Computed values

Within PBE+D3(BJ), Br₂CuO₂Sr₂ (I4/mmm) (-1.2% biaxial strain in the (100) plane) is found to have a volume per atom of 19.2 Å^3/atom. When unstrained Br2CuO2Sr2 (I4/mmm) is measured, the volume is 19.50 Å³/atom (diffraction).

Se (C2/m) (at 6 GPa) was studied in r2SCAN, where its volume per atom equals 21.0 Å^3/atom. Experimentally, Se (P21/c) at ambient pressure has a volume of 29.81 Å³/atom (299 K, diffraction).

Within PET-OMat-S (machine-learned potential), Ti2PdSi3 (C222) is found to have a volume per atom of 14.7 Å^3/atom.

AlAsInP (Pmm2) was studied in PBE, where its volume per atom equals 24.8 Å^3/atom.

Within PET-OMat-S (machine-learned potential), Hg6SeS2Te3 (P31m) is found to have a volume per atom of 32.5 Å^3/atom.

wurtzite AlN was studied in r2SCAN+D3(BJ)-ATM, where its volume per atom equals 10.3 Å^3/atom. As measured, AlN (P63mc) has a volume of 10.43 Å³/atom (diffraction).

Within GFN1-xTB (tight binding), Al₂GaInP₄ (P3m1) (+3% biaxial strain in the (0001) plane) is found to have a volume per atom of 23.8 Å^3/atom.

Within MACE-MPA-0 (machine-learned potential), Al₂GaInN₆Sc₂ (C2) (at 16 GPa) is found to have a volume per atom of 9.8 Å^3/atom.

CdHg₄InSr₂ (R3̄m) (-0.8% uniaxial strain along [1-100]) was studied in vdW-DF-cx, where its volume per atom equals 24.7 Å^3/atom.

Hf4VC5 (I4/mmm) was studied in PBEsol, where its volume per atom equals 11.6 Å^3/atom.

Within AM05, GaIr₄Zr (F4̄3m) is found to have a volume per atom of 16.1 Å^3/atom.

As₂Co (Pa3̄) was studied in PBEsol, where its volume per atom equals 15.3 Å^3/atom. In the lab, As2Co (P21/c) shows a volume of 15.42 Å³/atom (diffraction).

Within LDA, Cd₂IP (P3m1) (-0.8% biaxial strain in the (0001) plane) is found to have a volume per atom of 29.8 Å^3/atom.

Within PBEsol, Cd2SeTe (P-6m2) is found to have a volume per atom of 25.0 Å^3/atom.

Within PBEsol, Cd₂Mg₃Se₈Zn₃ (Cmm2) is found to have a volume per atom of 25.2 Å^3/atom.

cubic AsGa (+2% uniaxial strain along [110]) was studied in GFN1-xTB (tight binding), where its volume per atom equals 24.3 Å^3/atom. In experiments on unstrained AsGa (F-43m), the volume is 22.59 Å³/atom (diffraction).